Computed values

r2SCAN+rVV10 predicts that Sn2NiSc3 (#62) has a G-modulus of 47 GPa and an E of 119 GPa.
r2SCAN+DMFT at 600 K with a fixed double counting gives Mn3Si (#139) (double counting: fixed, bands: r2scan, kelvin: 600, wavelength: 5000) a paramagnetic gap from the DMFT optics calculation of 0.0 eV, a DMFT reflectance at 5000 nm of 84 %, an α(5000 nm) from DMFT of 29.0 per μm, a ratio of DMFT to DFT optical spectral weight up to 0.5 eV of 56 %, a flat-surface solar absorptivity calculated by DMFT of 35 % and a light transmittance τv (metal film, thickness 10 nm, DMFT) of 19 %. Measurements on Mn3Si (Fm-3m) find a band gap of 0 eV (metallic, no gap).
r2SCAN gives the Al7Cu2Y3(11-26) surface (#166) a vacuum work function of 3.78 eV.
r2SCAN, at 300 K with vibrations predicts that chalcopyrite MgSiAs2 (#122) has an equilibrium volume at 300 K (r2SCAN + phonons) of 23.55 Å³ per atom.
HSEsol predicts that olivine-type Mn2SiS4 (Pnma) has a theoretical minimum vertical gap between the valence and conduction bands of 2.39 eV, a ρ of 3.25 g/cm^3 and a decomposition energy ΔEd (compound minus competing phases) of -26 meV per atom. In experiments on Mn2SiS4 (phase not stated), the density is 3.17 g/cm³ (orthorhombic, X-ray density).
r2SCAN predicts that ordered AlSe0.5S0.5 (#156) has a theoretical Kane energy at the minimum direct band gap of 1.04 eV.
r2SCAN gives Ga2SrTe4 (#66) a ρ of 5.17 g/cm^3, a decomposition energy ΔEd (compound minus competing phases) of -20 meV per atom and an atomization energy per atom of 3.25 eV per atom.
r2SCAN gives CdHo4 (#139) an energy width of the hyperbolic regime of 0.00 eV, a metric chroma (C*) of 6, a perceptual lightness L* of 77, a color coordinate a* of 6, a color coordinate b* of 1 and a smallest principal plasma frequency ħω_p of 2.49 eV.
r2SCAN+rVV10 predicts that K4GeSe4 (P-43n) (remark: without LO-TO splitting) has a highest optical phonon frequency at Γ of 290 cm-1.
r2SCAN gives GaAgSiO4 (#161) an average volume per atom of 18.7 Å³ per atom.
r2SCAN gives AlCoFe (#156) an average volume per atom of 11.6 Å³ per atom.
HSE06 gives GdCrO3 (Pnma) an ω_max(Γ) in HSE06 without LO-TO splitting of 720 cm-1, an integrated molar absorption coefficient of the strongest IR line at the HSE06 level of 742 km/mol per formula unit, a summed intensity of all IR-active modes per unit volume with the HSE06 hybrid functional of 80.64 km/mol per Å³ and a HSE06 intensity of the strongest IR band as a share of the total IR intensity of 17 %.
a photodiode's simulation (drift-diffusion from r2SCAN+rVV10 and HSE06, with an input set by hand) predicts that rock salt PbSe (#225) (wavelength: 850, thickness: 600, diameter: 5, bias: 1.2, gap: HSE06, bands: hse06, shift: 0.11) (remark: with an input set by hand) has a photodiode f_3dB of 44.32 GHz, a quantum efficiency η at λ = 850 nm of 100 %, a bandwidth-efficiency product of 44.16 GHz and a J_sat of 55204.5 A/cm².
r2SCAN predicts that SnHgRb2Te4 (#121) has a formation energy from the elements of -0.71 eV per atom.
r2SCAN gives the MoTa2Ti(111) surface (#216) an E_surf of 2.63 J/m2.
r2SCAN gives Ruddlesden-Popper ZrBa2O4 a ρ of 6.02 g/cm^3, a decomposition energy ΔEd (compound minus competing phases) of -9 meV per atom and an atomization energy per atom of 6.38 eV per atom.
r2SCAN gives MgLi6 (#148) a ρ of 0.75 g/cm^3, a decomposition energy ΔEd (compound minus competing phases) of 5 meV per atom, an atomization energy per atom of 1.61 eV per atom and a D(EF) of 0.48 per eV per atom.
r2SCAN gives defect chalcopyrite Ga2HgS4 a theoretical band-gap energy of 2.04 eV. Measurements on Ga2HgS4 (I-4) find a band gap of 2.84 eV (defect chalcopyrite, 298 K).
Boltzmann equation in the hybrid HSE06 gives KCuZrSe3 (Cmcm) a fractional contribution of the wave-like channel to κph at T = 300 K (BTE, HSE06 force constants) of 16.41 %, a κL anisotropy (max/min) at 300 K from the HSE06 phonon BTE of 4.42, a LTC in the most thermally resistive direction at 300 K from the phonon Boltzmann equation at the HSE06 level of 0.44 W/m·K, a phonon ⟨Γ/ω⟩ at 300 K (HSE06, BTE) of 5.31 % and a Tr(κph)/3 at 300 K at the HSE06 level of 1.4 W/m·K.
r2SCAN+U gives CaTiVP3O12 (#161) a theoretical minimum vertical gap between the valence and conduction bands of 1.37 eV.
r2SCAN gives Al4Fe2O9 (#165) a bulk modulus of 241 GPa.
r2SCAN+rVV10 gives PaC (#225) a ρ of 12.37 g/cm^3, a decomposition energy ΔEd (compound minus competing phases) of -52 meV per atom, an atomization energy per atom of 7.86 eV per atom and a D(EF) of 0.76 per eV per atom.
r2SCAN predicts that Y8P4S3 (#12) has a ρ of 4.43 g/cm^3, a decomposition energy ΔEd (compound minus competing phases) of 18 meV per atom, an atomization energy per atom of 5.65 eV per atom and a D(EF) of 0.43 per eV per atom.
r2SCAN predicts that SrBPO5 (#152) has an average volume per atom of 11.6 Å³ per atom. When SrBPO5 (P3121) is measured, the volume is 11.75 Å³/atom (diffraction).
r2SCAN+rVV10 gives the α-PrB3O6(10-1) surface (remark: 4f levels left out) a VBM depth below vacuum of 6.63 eV.
r2SCAN predicts that A15 PtTi3 has a formation energy from the elements of -0.69 eV per atom.
r2SCAN with the coupling to phonons gives HfHoB4 (#191) a linear specific heat coefficient at the r2SCAN level of 3.69 mJ/(mol K²).
a Pourbaix diagram (r2SCAN+rVV10, with tabulated energies of ions and oxides) gives Hf2Sb3Te (Cm) (pH: 7) a Gibbs free energy relative to the stable Pourbaix phases at 1.23 V and pH 7 of 6.09 eV per atom, an atomic fraction lost to dissolution or gas evolution at pH 7 and 1.23 V (excluding O and H) of 67 % and a volume of O-bearing solid corrosion products normalized to the volume of material consumed (pH 7, 1.23 V) of 0.5.
r2SCAN+rVV10 gives the Dy2O3(01-11) surface (#164) an E_surf of 1.29 J/m2.
r2SCAN gives Ca5Ge2N6 (#15) a formation energy from the elements of -0.92 eV per atom.
HSE06+D3 predicts that PtNa2Se2 (#36) has a theoretical minimum vertical gap between the valence and conduction bands of 2.47 eV, a theoretical Eg^SOC of 1.84 eV, a ρ of 6.38 g/cm^3 and a decomposition energy ΔEd (compound minus competing phases) of -47 meV per atom.
Boltzmann equation in r2SCAN+rVV10 gives CaB2C6 (#42) a relative coherence contribution to the lattice thermal conductivity at 300 K (BTE, r2SCAN) of 0.92 %, a max-to-min anisotropy ratio of the phonon thermal conductivity at 300 K from r²SCAN BTE calculations of 7.22, a smallest principal value of the lattice thermal conductivity tensor at 300 K from the Boltzmann transport equation with r²SCAN of 11.06 W/m·K, a r2SCAN BTE mode-averaged phonon linewidth normalized by frequency at 300 K of 0.97 % and a BTE-calculated mean phonon thermal conductivity κph at 300 K using the r²SCAN functional of 53.25 W/m·K.